Calculated properties

1. Mg₂YLuAu₄Zn₄ (P2/m), 1:1 superlattice: LDA theoretical electronic band gap 0.00 eV
2. LaNiSnSi (Cmcm): r²SCAN ΔEf -0.77 eV per atom
3. SnHgSe₂, 2D sheet, parallel bilayer, Se-on-Se stacking: PBEsol+D3 (remark: doubtful) E_vac − E_CBM 4.32 eV
4. GeSe₂ (I4̄2d): SCAN ΔEf -0.28 eV per atom; vs measured: GeSe2 (phase not stated): formation enthalpy -93.2 kJ/mol (single crystal, 298.15 K, mean of two discrepant calorimetric methods, uncertainty 12 kJ/mol, fluorine combustion)
5. TaTiSi4 (P2/c), 2 + 2 superlattice: r²SCAN atomic volume 14.2 Å3/atom
6. Y₂SnGe (Amm2), 3:3 superlattice: HSE06 electronic density of states near the Fermi level (within about 0.4 eV) 0.421 states/eV per atom
7. CuNiZn2Ge (P2/m), 1 + 1 superlattice: HSE12s electronic density of states near the Fermi level (within about 0.4 eV) 0.212 states/eV per atom
8. ScGaN₂ (Pmc2₁): MACE-MPA-0 (machine-learned potential) ΔEf -1.06 eV per atom
9. InSb₂Se, 2D sheet, parallel-stacked bilayer, Sb on top of Se: HSE03 (remark: doubtful) electron work function 5.34 eV
10. HfTiN (P2/m): r²SCAN mean Ti–neighbor distance (3 nearest neighbors) 2.112 Å
11. Ti4Cu3Ni3 (Cmmm), 1 + 1 superlattice: MACE-MPA-0 (machine-learned potential) ΔEf -0.23 eV per atom
12. PbGe₃C (Imm2): r²SCAN-L (remark: doubtful) electronic density of states near the Fermi level (within about 0.4 eV) 0.260 states/eV per atom
13. Ag4SiGeS2Te4 (Cm), 2 + 2 superlattice: r²SCAN atomic volume 27.4 Å3/atom
14. Sr2Cu2AlGaN2 (P21/m), 2 + 2 superlattice: PBEsol electronic density of states near the Fermi level (within about 0.4 eV) 0.285 states/eV per atom
15. L12 VRh₃: r²SCAN electronic density of states near the Fermi level (within about 0.4 eV) 0.678 states/eV per atom
16. Ba4Pt2CuAu (R3m), 1 + 1 superlattice: r²SCAN+SOC electronic density of states near the Fermi level (within about 0.4 eV) 0.687 states/eV per atom
17. HfTiInAl (P4mm): r²SCAN length of lattice vector a 2.973 Å, lattice constant c 8.481 Å, density 8.153 g/cc, mean distance to the closest neighbouring atom 2.881 Å, mean Al–neighbor distance (12 nearest neighbors) 2.904 Å
18. Pb₃SnSe₂S₂ (Pmm2), 1:1 superlattice: PET-OMAD-S (machine-learned potential) (remark: doubtful) largest normal-mode wavenumber at the simulation cell's Brillouin-zone center 187.7 1/cm
19. Sn3Pb3SeSTe4 (Pm), 1 + 1 superlattice: BEEF-vdW atomic volume 33.7 Å3/atom
20. Cd₄MgHgSe₄Te₂ (Pmn2₁), 2:2 superlattice: EV93 hole effective mass (harmonic mean over directions) 0.271 m0
21. Ge2Po2TeS (P-1), 2 + 2 superlattice: OFR2 theoretical electronic band gap 0.00 eV
22. beta-Sn (I4₁/amd): r²SCAN atomic volume 27.6 Å3/atom; vs measured: volume 27.05 Å³/atom (diffraction)
23. Sc₄As₂BiSb (R3̄m), 1:1 superlattice: r²SCAN+rVV10 electronic density of states near the Fermi level (within about 0.4 eV) 0.201 states/eV per atom
24. LaLuO₃ (P2/c), 2:2 superlattice: r²SCAN ΔEf -3.71 eV per atom
25. NaLiTiCrSe₄ (P2), 2:2 superlattice: PBEsol+DMFT theoretical electronic band gap 0.00 eV
26. YPdAsP (P4/nmm): r²SCAN theoretical electronic band gap 0.00 eV
27. BaC2 (C2/m): PET-OMat-S+D3(BJ) (machine-learned potential) ΔEf 0.04 eV per atom; vs measured: BaC2 (I4/mmm): formation enthalpy -74.057 kJ/mol (298 K)
28. HfZrNb₄N₂ (P4mm), 1:1 superlattice: HSE06 electronic density of states near the Fermi level (within about 0.4 eV) 0.578 states/eV per atom
29. Zn₄SeTe₃ (R3m): r²SCAN electron effective mass m* 0.14 m0
30. Pt2B (P63/mmc): PBEsol atomic volume 12.6 Å3/atom
31. Au₃GaSe₄ (I4̄2m): r²SCAN+D4 atomic volume 24.6 Å3/atom
32. Pb₃SnSe₂Te₂ (Cm): PBEsol atomic volume 30.3 Å3/atom